TaNbN2 (space group Pmma), -1% uniaxial strain along [010] / PW91 / density of electronic states g(E) within roughly 0.2 eV on either side of the Fermi level: 0.180 states/eV per atom
Cd$_{5}$S$_{4}$Se (space group R3m) / MACE-MPA-0 (machine-learned potential) / E$_{f}$: -0.64 eV per atom
nickel(II) telluride (space group R3m) / WC / density of electronic states g(E) within roughly 0.2 eV on either side of the Fermi level: 0.545 states/eV per atom
TaVSe$_{5}$ (space group I4mm), on the lattice of TaNbSe5 / GGA-PBEsol / magnetic moment per atom: 0.12 μ_B/atom
La5Sn3 (space group P63/mcm) / GGA-PBE / E$_{f}$: -0.70 eV per atom
Ga$_{8}$P$_{7}$As (space group Cm) / GFN1-xTB (tight binding) / volume: 22.7 Å^3/atom
Ga$_{3}$PAs$_{2}$ (space group P3m1), +1.5% biaxial strain in the (0001) plane, other dimensions held / GGA-PBE / calculated direct gap E$_{g}$,dir: 0.343 eV
AuCu3-type ThSn$_{3}$, -3% biaxial strain in the (001) plane / rSCAN / volume: 26.2 Å^3/atom [observed: unstrained ThSn3 (Pm-3m): volume 26.31 Å³/atom (diffraction)]